With GGA-PBE, we obtain for a WGeSi(110) slab (#107) (t_film = 13.9 Å) a work function of 4.36 eV.
With PBE+D2, we obtain for an YTe(11-20) slab (#194) (t_film = 10.6 Å) a work function of 3.06 eV.
With GGA-PBE, we obtain for the point defect I_{Te} (6-fold site) in a sheet of InAlSTe₂ (I doping level: 25%) (remark: doubtful) a work function of 5.07 eV.
Calculations on an atomically thin sheet of WMoTe₄ (#31) (layer number N = 1) with LDA yield a work function of 4.60 eV.
Calculations on the (111) surface of Ni (Fm-3m) (10.0 Å film) with GGA-PBE yield a work function of 5.06 eV. Experiment gives the (111) surface of Ni (Fm-3m) a work function of 5.22 eV (fcc, single crystal, (111) face, thermionic emission).
With HSE, we obtain for the (0001) surface of trigonal Te (P3121) (4.0 Å film) a work function of 4.31 eV. In the lab, Te (P3121) shows a work function of 4.95 eV.
With LDA, we obtain for a B2 CoFe(110) slab (t_film = 4.0 Å) a work function of 3.97 eV.
Calculations on an atomically thin sheet of Hf₂VSe₆ (#12) (number of layers: 2) with PBE+D3(BJ) yield a work function of 5.43 eV.
With GGA-PBE, we obtain for a PtNiGe₂(010) slab (#11) (t_film = 7.2 Å) a work function of 4.65 eV.
With LDA, we obtain for the point defect Te_{P}× in a sheet of AsPTe₃ (30-atom supercell) a work function of 3.97 eV.
With r²SCAN, we obtain for a BaNiS₂(100) slab (#129) (t_film = 4.4 Å) (remark: doubtful) a work function of 3.76 eV.
Calculations on a MoP₄(001) slab (#15) (t_film = 10.8 Å) with GGA-PBE yield a work function of 4.83 eV.
With r²SCAN, we obtain for a C40 VSi₂(0001) slab (#180) (t_film = 10.5 Å) (remark: doubtful) a work function of 4.07 eV. Experiment gives VSi2 (P6222) a work function of 3.2 eV (298 K).
With GGA-PBEsol, we obtain for the point defect B_{P} in a sheet of Ti₂Te₂P (B doping level: 25%) a work function of 4.98 eV.
With GGA-PBE, we obtain for a CaGa₂(10-10) slab (#194) (t_film = 7.8 Å) a work function of 4.39 eV.
Calculations on the point defect Cl_{S} (site 1 of 3) in a sheet of NbMoS₃Se (Cl doping level: 8.33%) with GGA-PBE (remark: doubtful) yield a work function of 5.76 eV.
With GGA-PBEsol, we obtain for a fcc Pd(110) slab (t_film = 4.1 Å) a work function of 4.76 eV. In the lab, it shows a work function of 5.2 eV ((110) face).
With GGA-PBEsol, we obtain for Fe substituting for Mo in a sheet of MoSe2 (under +0.5% of biaxial strain in its plane, 1 in 12) a work function of 4.57 eV.
With GGA-PBE, we obtain for a RuNiAl₂(110) slab (#123) (t_film = 6.3 Å) a work function of 4.78 eV.
With LDA, we obtain for a rutile VO₂(100) slab (t_film = 11.3 Å) a work function of 5.88 eV. As measured, VO2 (P21/c) has a work function of 4.81 eV.
With GGA-PBE, we obtain for the (100) surface of HfWTe8 (P422) (13.2 Å film) a work function of 4.73 eV.
With GGA-PBE, we obtain for the (111) surface of fluorite-type CoSi2 (Fm-3m) (12.4 Å film) a work function of 5.02 eV. Measurements on CoSi2 (Fm-3m) find a work function of 4.62 eV (polycrystal).
Calculations on an atomically thin sheet of HfZrS₃Te (#8) (number of layers: 2) with GGA-PBE (remark: doubtful) yield a work function of 5.06 eV.
With GGA-PBE, we obtain for a TiW₄(100) slab (#12) (t_film = 12.8 Å) a work function of 4.41 eV.